First-principles data

PBEsol gives monoclinic CsNaCdO₂ (C2/m, No. 12) (remark: without LO-TO splitting) a highest phonon wavenumber at q = 0 (without LO–TO splitting) of 452 cm^-1. PET-OMAD-S (machine-learned potential) predicts that tetragonal MgCuP (P4/nmm, No. 129) (remark: without LO-TO splitting) has a highest phonon wavenumber at q = 0 (without LO–TO splitting) of 374 cm^-1. PBEsol predicts that rhombohedral antimony (R3̄m, No. 166) (+1.5% biaxial strain in the (10-10) plane) (remark: without LO-TO splitting) has a highest phonon wavenumber at q = 0 (without LO–TO splitting) of 143 cm^-1. When unstrained Sb (A7 (Sb-I), R-3m) is measured, the highest zone-centre phonon is 149.8 cm⁻¹ (300 K, Raman spectroscopy). r2SCAN gives rhombohedral In₃GaP₃Sb (R3m, No. 160) (+3% uniaxial strain along [1-100], other dimensions held) (remark: without LO-TO splitting) a highest phonon wavenumber at q = 0 (without LO–TO splitting) of 343 cm^-1. MACE-MPA-0 (machine-learned potential) predicts that orthorhombic GaB₂P₃ (Imm2, No. 44) (remark: without LO-TO splitting) has a highest phonon wavenumber at q = 0 (without LO–TO splitting) of 482 cm^-1. PBEsol gives tetragonal Hf₃ZrCN₂ (I4mm, No. 107) (remark: without LO-TO splitting) a highest phonon wavenumber at q = 0 (without LO–TO splitting) of 652 cm^-1. PBEsol gives orthorhombic In₃AlNSb₃ (Amm2, No. 38) (remark: without LO-TO splitting) a highest phonon wavenumber at q = 0 (without LO–TO splitting) of 441 cm^-1. SevenNet-0 (machine-learned potential) gives orthorhombic NbW₃ (Immm, No. 71) (remark: without LO-TO splitting) a highest phonon wavenumber at q = 0 (without LO–TO splitting) of 186 cm^-1. r2SCAN gives Heusler FeCo₂Ga (+2.4% biaxial strain in the (001) plane) (remark: without LO-TO splitting) a highest phonon wavenumber at q = 0 (without LO–TO splitting) of 257 cm^-1. rigid-ion Morse (force field) predicts that spinel magnesium orthogermanate (at 3 GPa) (remark: without LO-TO splitting) has a highest phonon wavenumber at q = 0 (without LO–TO splitting) of 896 cm^-1. As measured, Mg2GeO4 (Fd-3m) at ambient pressure has a highest zone-centre phonon of 777 cm⁻¹ (powder, Raman). HSEsol gives TiMnRhSn (F-43m) (remark: without LO-TO splitting) a highest phonon wavenumber at q = 0 (without LO–TO splitting) of 270 cm^-1. rVV10 gives trigonal Ti₂SnS₅Se (P3m1, No. 156) (remark: without LO-TO splitting) a highest phonon wavenumber at q = 0 (without LO–TO splitting) of 356 cm^-1. PBEsol predicts that orthorhombic ordered RhSn₁.₅Si₀.₅ (Fmm2, No. 42) (remark: without LO-TO splitting) has a highest phonon wavenumber at q = 0 (without LO–TO splitting) of 254 cm^-1. r2SCAN gives hexagonal NaF₂H (P6₃/mmc, No. 194) (remark: without LO-TO splitting) a highest phonon wavenumber at q = 0 (without LO–TO splitting) of 2122 cm^-1. In experiments on NaF2H (R-3m), the highest zone-centre phonon is 1500 cm⁻¹ (A2u, HF2 asymmetric stretch, broad band, vibrational and neutron spectroscopy). r2SCAN predicts that monoclinic Mg₃HgS₃Se (Cm, No. 8) (remark: without LO-TO splitting) has a highest phonon wavenumber at q = 0 (without LO–TO splitting) of 344 cm^-1. r2SCAN predicts that tetragonal Bi₂GeS (I4̄2d, No. 122) (on the lattice of Tl2GeS) (remark: without LO-TO splitting) has a highest phonon wavenumber at q = 0 (without LO–TO splitting) of 196 cm^-1. r²SCAN+D3(BJ) predicts that triclinic I₈BrCl₃ (P1, No. 1) (remark: without LO-TO splitting) has a highest phonon wavenumber at q = 0 (without LO–TO splitting) of 314 cm^-1. LDA gives monoclinic ordered Sn₀.₅Ge₀.₅Se₂ (C2/m, No. 12) (remark: without LO-TO splitting) a highest phonon wavenumber at q = 0 (without LO–TO splitting) of 260 cm^-1. PBEsol predicts that YIn2GaN4 (P-42m) (on the lattice of YScIn2N4) (remark: without LO-TO splitting) has a highest phonon wavenumber at q = 0 (without LO–TO splitting) of 583 cm^-1. PBEsol gives orthorhombic Ca₂ZnO₃ (Immm, No. 71) (on the lattice of Sr2ZnO3) (remark: without LO-TO splitting) a highest phonon wavenumber at q = 0 (without LO–TO splitting) of 524 cm^-1. MACE-MPA-0 (machine-learned potential) predicts that TaV2C (P63/mmc) (remark: without LO-TO splitting) has a highest phonon wavenumber at q = 0 (without LO–TO splitting) of 577 cm^-1. PBEsol predicts that monoclinic YSc₂In₂N₅ (Cm, No. 8) (+1.5% biaxial strain in the (001) plane) (remark: without LO-TO splitting) has a highest phonon wavenumber at q = 0 (without LO–TO splitting) of 591 cm^-1. PET-OMat-S (machine-learned potential) predicts that GaIn2BP4 (Pm) (remark: without LO-TO splitting) has a highest phonon wavenumber at q = 0 (without LO–TO splitting) of 646 cm^-1. PBEsol gives cubic LiScNiSi (F4̄3m, No. 216) (remark: without LO-TO splitting) a highest phonon wavenumber at q = 0 (without LO–TO splitting) of 461 cm^-1. r2SCAN predicts that monoclinic Sr₂SnPbSi (Pm, No. 6) (-2.4% biaxial strain in the (010) plane) (remark: without LO-TO splitting) has a highest phonon wavenumber at q = 0 (without LO–TO splitting) of 299 cm^-1. PBEsol predicts that cubic Au₃VTe₄ (P4̄3m, No. 215) (remark: without LO-TO splitting) has a highest phonon wavenumber at q = 0 (without LO–TO splitting) of 241 cm^-1. PET-OMat-S (machine-learned potential) predicts that monoclinic silver(II) fluoride (AgF₂) (P2₁/c, No. 14) (+1% biaxial strain in the (001) plane, other dimensions held) (remark: without LO-TO splitting) has a highest phonon wavenumber at q = 0 (without LO–TO splitting) of 433 cm^-1. HSE06 predicts that tetragonal MgAg₂SiSe₄ (I4̄, No. 82) (remark: without LO-TO splitting) has a highest phonon wavenumber at q = 0 (without LO–TO splitting) of 407 cm^-1. MACE-MPA-0 (machine-learned potential) gives tetragonal TiSiC₂ (P4̄m2, No. 115) (remark: without LO-TO splitting) a highest phonon wavenumber at q = 0 (without LO–TO splitting) of 634 cm^-1. r2SCAN gives monoclinic Ge₄S₂SeTe (Cm, No. 8) (remark: doubtful: it relaxed to a cell whose proportions differ from the given one's by over 8%; without LO-TO splitting) a highest phonon wavenumber at q = 0 (without LO–TO splitting) of 272 cm^-1. HISS gives tetragonal MgHfBi (P4/nmm, No. 129) (remark: without LO-TO splitting) a highest phonon wavenumber at q = 0 (without LO–TO splitting) of 235 cm^-1. r²SCAN+D4 predicts that monoclinic Rb₂Ag₂ThO₄ (C2/m, No. 12) (remark: without LO-TO splitting) has a highest phonon wavenumber at q = 0 (without LO–TO splitting) of 629 cm^-1.